Computed values

With r2SCAN meta-GGA, we obtain for SiC (space group P-4m2) ((001) in-plane biaxial strain of +1%) a V/N of 10.7 Å³/atom. Measurements on unstrained SiC (R3m) find a volume of 10.35 Å³/atom (diffraction).
Calculations on V4W (space group R-3m) (at p = 1.5 GPa) with PET-OMat-S (machine-learned potential) yield a V/N of 13.9 Å³/atom.
With DFT (PBEsol), we obtain for Na2NbBr4I2 (space group I4/mmm) a formation energy per atom of -1.11 eV per atom.
With r2SCAN meta-GGA, we obtain for CoPt2Ni3GeSi5 (space group Pmm2) a ρ of 9.129 g/cc, a ⟨dNN⟩ of 2.310 Å, a cell length a of 3.235 Å, a unit cell dimension b of 3.264 Å, a lattice constant c of 14.44 Å and a mean Pt-site bond distance (CN = 12) of 2.727 Å.
Calculations on CsVN2 (space group Fd-3m) with vdW-DF3-opt1 yield a V/N of 17.8 Å³/atom.
Calculations on Hf2TiPd2Ni2Sb4 (space group Pm) (at p = 4 GPa) with BLYP yield an average DOS within approximately ±0.4 eV of the Fermi level of 0.401 states/eV per atom.
With SevenNet-0 (machine-learned potential), we obtain for W2CoAg4Cu (space group P4/mmm) a polycrystalline shear modulus in the Voigt-Reuss-Hill approximation of 48.27 GPa, an E_VRH of 130.0 GPa, a stiffness matrix element C11 of 193.1 GPa, a stiffness matrix element C12 of 156.9 GPa, a stiffness matrix element C13 of 92.40 GPa and a stiffness matrix element C33 of 206.1 GPa.
Calculations on Cs2AuRhCl6 (space group Fm-3m) with EV93 yield a median optical excitation energy of 1.945 eV.
With DFT (PBEsol), we obtain for wurtzite GaAs (space group P6_3mc) ((11-20) in-plane biaxial strain of +3%) a V/N of 23.7 Å³/atom. As measured, unstrained GaAs (F-43m) has a volume of 22.59 Å³/atom (diffraction).
With DFT (PBEsol), we obtain for CrPd6Zn (space group P4/mmm) (spins parallel) a magnetic moment of 0.25 μB/atom.
Calculations on AlB5N6 (space group P3m1) (at p = 9 GPa) with GW (G0W0@PBE) yield a calculated minimum direct energy gap of 6.229 eV.
With N12-SX, we obtain for As2Te3 (space group C2/m) (remark: doubtful: a label or description may not fit the structure that was computed) a calculated VBM–CBM gap of 0.45 eV. Experimentally, As2Te3 (amorphous) has an optical gap of 0.82 eV (298 K, Tauc extrapolation, optical absorption).
With DFT (PBEsol), we obtain for Nb6CuAsP (space group P-6) ((0001) in-plane biaxial strain of -1.2%) a V/N of 15.9 Å³/atom.
With TM, we obtain for NbMnRuGa (space group F-43m) (-1.5% biaxial strain in the (001) plane) an average DOS within approximately ±0.2 eV of the Fermi level of 0.820 states/eV per atom, a Fermi-surface average of vF of 2.054 10⁵ m/s, a spin polarisation of the electronic states near the Fermi level of -89.00 % and a largest atomic spin magnetic moment of 0.997 Bohr magnetons.
Calculations on HfTiCSi (space group Pm) with PET-OMAD-S (machine-learned potential) yield a lowest optical phonon frequency at Γ (imaginary shown as negative) of 123.0 cm⁻¹.
Calculations on B3N2As (space group R32) ((0001) in-plane biaxial strain of -2.25%) with r²SCAN+rVV10 yield an elastic strain energy of 16.98 meV atom⁻¹ and an average in-plane stress (tensile positive) of -9.524 GPa.